First-principles data

time-dependent LDA gives CaRuO3 (calcium ruthenium trioxide) [Pnma, #62] a main peak position of the TDDFT energy-loss function of 35.9 eV.
r2SCAN gives La5AlSi2O13 [Pm, #6] a calculated lowest direct bandgap of 4.93 eV.
r2SCAN+DMFT at 600 K with a fixed double counting, paramagnetic, with an assumed rate for phonons gives FeCoP [Pnma] a DMFT resistivity at 600 K of 197 μΩ·cm.
r2SCAN+U gives BiMnVO5 [P-1, #2] a formation energy from the elements of -2.08 eV atom⁻¹.
r2SCAN+rVV10, harmonic gives Tl2BaO2 [R-3m, #166] a r2SCAN-calculated lowest optical vibrational frequency at Γ (minus sign for imaginary modes) of 34 cm⁻¹, a highest zone-centre mode frequency from r²SCAN, neglecting LO–TO splitting of 401 cm⁻¹, a lowest r2SCAN vibrational frequency among modes that double the unit cell (negative for an imaginary mode) of 20 cm⁻¹, a largest imaginary phonon frequency (r2SCAN, given as negative, 0 if none) of 0 cm⁻¹, a highest r2SCAN phonon frequency of 409 cm⁻¹ and a centre of gravity of the r²SCAN vibrational density of states of 141 cm⁻¹.
r2SCAN predicts that Ca2(O2)Cl2 [C2/m, #12] has a magnetic moment per atom of 0.00 μ_B/atom.
r2SCANh gives BaTa6O16 [Amm2, #38] a calculated lowest direct bandgap of 4.33 eV, a calculated band gap including spin-orbit coupling of 3.56 eV, a calculated density of 8.19 g cm⁻³ and an energy above the lowest-energy combination of other phases of 6 meV atom⁻¹.
HSE06 predicts that Ge3TeSe2 [P-3m1, #164] has a calculated energy gap of 0.00 eV.
r2SCAN gives the (101) surface of NaAg4Ga2 [I4/mmm] a surface energy per unit area of 0.71 J/m².
r2SCAN+rVV10 gives the (011) surface of (C4H4N2)(C2I2) [P-1, #2] a surface energy per unit area of 0.14 J/m².
r2SCAN gives low-temperature phase MnBi [P63/mmc] an atomic volume of 24.3 Å3/atom. In experiments on it, the volume is 24.50 Å³/atom (diffraction).
r2SCAN predicts that Mn2As (dimanganese arsenide) [P4/nmm, #129] has an atomic volume of 15.7 Å3/atom. As measured, Mn2As (P4/nmm) has a volume of 14.86 Å³/atom (diffraction).
r2SCAN predicts that CdCN2 (cadmium cyanamide) [R-3m, #166] has an electron-phonon coupling strength calculated with r2SCAN at a hole concentration of 0.05 per atom of 0.185, a r2SCAN logarithmically averaged phonon energy ħω_log at a doping of 0.05 holes per atom of 22.5 meV, a r2SCAN superconducting transition temperature from anisotropic theory with 0.05 holes per atom of 0.0 K and a r2SCAN Tc for p-type doping of 0.05 holes per atom of 0.0 K.
r2SCAN predicts that tetragonal yttrium pyrogermanate has a low-frequency dielectric constant of 10.8.
r2SCAN predicts that ErZnAl [P63/mmc] (remark: 4f moments left out) has a magnetic moment per atom of 0.00 μ_B/atom.
r2SCAN+rVV10 gives the (001) surface of BaMnSe2 [Pnma, #62] a surface energy per unit area of 0.66 J/m².
r2SCAN+rVV10 predicts that YZnSn [P63/mmc, #194] has a B0 of 68 GPa.
r2SCAN gives kravtsovite (PdAg2S) an atomic volume of 17.4 Å3/atom.
r2SCAN gives Sc2GeO5 [C2/c, #15] (remark: without LO-TO splitting) a highest phonon wavenumber at q = 0 (without LO–TO splitting) of 848 cm⁻¹.
r2SCAN gives the (21-30) surface of Sc6OsBi2 [P-62m, #189] a surface energy per unit area of 1.00 J/m².
phonons alone in r2SCAN, at 300 K gives B2 ScCd [Pm-3m] an electron MFP at room temperature from r²SCAN of 6.7 nm.
Boltzmann transport at a constant relaxation time (r2SCAN's bands fitted to HSE06's, with spin-orbit coupling) predicts that ordered ZnSe0.75S0.25 [I-42m, #121] (temperature: 600, bands: hse06, doping: 19) has a Seebeck coefficient at 600 K and a hole concentration of 10¹⁹ cm⁻³ in the constant relaxation time approximation of 412 μV K⁻¹, a conductivity effective mass m*c for 10¹⁹ cm⁻³ p-type doping at 600 K of 0.76 mₑ, a Nv*K* (p-type, 10¹⁹ cm⁻³, 600 K) of 2.1, a p-type power factor maximised over carrier concentration at 600 K for a 10 fs scattering time of 27.2 μW/(cm K²), a maximum p-type power factor along the best axis at 600 K (τ = 10 fs) of 27.4 μW/(cm K²) and a p-type power factor anisotropy at 600 K (best-axis peak over worst-axis value at the same doping) of 1.0.
HSE06 predicts that Ca3GaSbO7 [I4mm, #107] has an atomic volume of 12.6 Å3/atom.
PBEsol predicts that L21 ScPd2In has a formation energy from the elements of -0.86 eV atom⁻¹.
r2SCAN predicts that La2Pd15In2 [R-3m, #166] has an atomic volume of 17.7 Å3/atom.
HSE06 gives CsTbTe4 [P4/nbm] a formation energy from the elements of -1.11 eV atom⁻¹.
r2SCAN gives TiPt4Zn3 [Pmma, #51] a magnetic moment per atom of 0.00 μ_B/atom.
r2SCAN+rVV10 gives Ba4As3 [I-43d, #220] a G-modulus of 15 GPa and an E-modulus of 40 GPa.
r2SCAN predicts that Sc2N [Fd-3m, #227] has a G-modulus of 66 GPa and an E-modulus of 165 GPa.
r2SCAN predicts that the (10-14) surface of dolomite-type MnSn(BO3)2 has a surface energy per unit area of 0.95 J/m².
r2SCANh gives ordered ZnSnAs0.5P1.5 [C2, #5] a calculated lowest direct bandgap of 1.52 eV, a calculated band gap including spin-orbit coupling of 1.49 eV, a calculated density of 4.81 g cm⁻³ and an energy above the lowest-energy combination of other phases of 3 meV atom⁻¹.
r2SCAN gives the (011) surface of Hf3PtN [Cmcm, #63] a vacuum work function of 3.73 eV.